Computed values

Formula; Symmetry; Case; observed; Theory; Remark; Result
Au2Al; -; (110) film, about 8 Å thick, with Mg for the outermost Al; -; HSE06; -; theoretical E_gap 0.0 eV
AuGaTe2; P1; neutral Au-on-Ga antisite (next to 1 Au and 4 Te), 32-atom cell; -; rVV10; -; "mean radial shift ⟨Δr⟩ of the defect's first neighbours (negative if inward) 0.023 Å; maximum host-atom displacement 0.224 Å"
rock-salt SnSe; No. 225; (110) slab, thickness t = 12.6 Å; SnSe (orthorhombic (GeS-type, Pnma)): electron affinity 4.03 eV ((100) face, photoemission plus optical absorption); LDA; -; CBM depth below vacuum 4.4 eV
LaCuAuGe2; I-4m2; neutral La interstitial, 25-atom cell, from the pure elements; -; vdW-DF-cx; doubtful: it includes the strain energy of another functional's geometry; formation energy 3.5 eV